{"compound": "GeSi2C2Sn", "space_group": "Cm", "system": "+0.5% uniaxial strain along [010]", "method": "optB88-vdW", "volume [Å^3/atom]": 15.7}
{"compound": "Co4NiSi10", "space_group": "I4/mmm", "method": "DFT (PBEsol)", "volume [Å^3/atom]": 12.6}
{"compound": "Ga4P2AsSb", "space_group": "I-4", "method": "DFT (PBEsol)", "volume [Å^3/atom]": 22.6}
{"compound": "Pb3Sn2Se2Te3", "space_group": "I4mm", "system": "+1.5% uniaxial strain along [110]", "method": "PET-MAD-S 1.6 (machine-learned potential)", "volume [Å^3/atom]": 32.5}
{"compound": "theta-CuGa2", "system": "-0.75% biaxial strain in the (001) plane", "method": "DFT (r2SCAN)", "volume [Å^3/atom]": 15.1, "experiment": "unstrained CuGa2 (P4/mmm): volume = 15.59 Å³/atom (diffraction)"}
{"compound": "HfZr2TiO8", "space_group": "P-4m2", "method": "PBEsol+U", "volume [Å^3/atom]": 10.7}
{"compound": "LaFeSi", "space_group": "P4/nmm", "system": "-0.5% uniaxial strain along [110]", "method": "MACE-MPA-0 (machine-learned potential)", "volume [Å^3/atom]": 19.5}
{"compound": "BaPbTi2O6", "space_group": "Amm2", "method": "MACE-MPA-0+D3(BJ) (machine-learned potential)", "volume [Å^3/atom]": 12.9}
{"compound": "Cs2SrMn2F8", "space_group": "R-3m", "method": "PBE+U", "volume [Å^3/atom]": 21.3}
{"compound": "Pt3PdGeSi3", "space_group": "Pm", "system": "+3% biaxial strain in the (010) plane", "method": "DFT (PBEsol)", "volume [Å^3/atom]": 15.4}
{"compound": "MnFeCo", "space_group": "I4mm", "method": "DFT (PBEsol)", "volume [Å^3/atom]": 11.1}
{"compound": "Hf3Fe6Sn2C", "space_group": "P-3m1", "method": "SevenNet-l3i5 (machine-learned potential)", "volume [Å^3/atom]": 15.0}
{"compound": "Mo2SSe2Te", "space_group": "P3m1", "method": "MACE-MPA-0+D3(BJ) (machine-learned potential)", "volume [Å^3/atom]": 20.5}
{"compound": "FeI3O9", "space_group": "P63", "method": "DFT (LDA)", "remark": "not the ground state; doubtful: it relaxed to a cell whose proportions differ from the given one's by over 8%", "volume [Å^3/atom]": 13.5}
{"compound": "hexagonal close-packed Pt", "system": "+3% biaxial strain in the (0001) plane", "method": "MACE-MPA-0 (machine-learned potential)", "volume [Å^3/atom]": 16.3, "experiment": "unstrained Pt (Fm-3m): volume = 15.09 Å³/atom (diffraction)"}
{"compound": "L11 PtAg", "method": "MACE-MPA-0 (machine-learned potential)", "volume [Å^3/atom]": 16.4}
{"compound": "Fe4Co3Pt", "space_group": "Im-3m", "method": "EAM (force field)", "volume [Å^3/atom]": 11.4}
{"compound": "TiPtSi2", "space_group": "Pmn21", "system": "+2% biaxial strain in the (001) plane", "method": "PET-MAD-S 1.6 (machine-learned potential)", "volume [Å^3/atom]": 15.8}
{"compound": "monoclinic Ga2O3", "method": "DFT (PBEsol)", "volume [Å^3/atom]": 10.6, "experiment": "volume = 10.44 Å³/atom (273 K, diffraction)"}
{"compound": "Mg4Zn3O7", "space_group": "R-3m", "system": "R-3m order with 43% unlike pairs", "method": "DFT (PBEsol)", "volume [Å^3/atom]": 9.5}
{"compound": "RuAuAg2", "space_group": "Pmm2", "method": "DFT (PBEsol)", "volume [Å^3/atom]": 16.0}
{"compound": "BaSrHf2O6", "space_group": "I-42m", "method": "DFT (PBE)", "volume [Å^3/atom]": 14.5}
{"compound": "InN", "system": "-4.5% biaxial strain in the (10-10) plane", "method": "PBE+D3(BJ)", "volume [Å^3/atom]": 15.0, "experiment": "unstrained InN (P63mc): volume = 15.39 Å³/atom (diffraction)"}
{"compound": "orthorhombic MgSiN2", "space_group": "Pna21", "system": "+2% uniaxial strain along [100]", "method": "SevenNet-0 (machine-learned potential)", "volume [Å^3/atom]": 10.9}
{"compound": "GaAlSbAs", "space_group": "R3m", "method": "PBEsol+D3", "volume [Å^3/atom]": 25.3}
{"compound": "LuTa3O9", "space_group": "P21/m", "system": "-2.25% biaxial strain in the (100) plane", "method": "DFT (PBEsol)", "volume [Å^3/atom]": 11.8}
{"compound": "wurtzite BP", "space_group": "P63mc", "system": "at 7.5 GPa", "method": "GFN1-xTB (tight binding)", "volume [Å^3/atom]": 11.5, "experiment": "BP (F-43m) at ambient pressure: volume = 11.77 Å³/atom (diffraction)"}
{"compound": "Bi2RuScO6", "space_group": "P4/mmm", "method": "DFT (PBEsol)", "volume [Å^3/atom]": 12.6}
{"compound": "rhombohedral BaTiO3", "system": "at 12 GPa", "method": "CHGNet 0.3.0 (machine-learned potential)", "volume [Å^3/atom]": 12.4, "experiment": "BaTiO3 (R3m) at ambient pressure: volume = 12.84 Å³/atom (diffraction)"}
{"compound": "CsRbPb2I6", "space_group": "P4/mmm", "method": "PET-OMAD-S (machine-learned potential)", "volume [Å^3/atom]": 48.6}
{"compound": "Li4AgInSn2", "space_group": "R-3m", "method": "PET-OMat-S (machine-learned potential)", "volume [Å^3/atom]": 18.6}
{"compound": "WRuO4", "space_group": "Cmmm", "system": "+1% biaxial strain in the (010) plane", "method": "DFT (PBE)", "volume [Å^3/atom]": 11.3}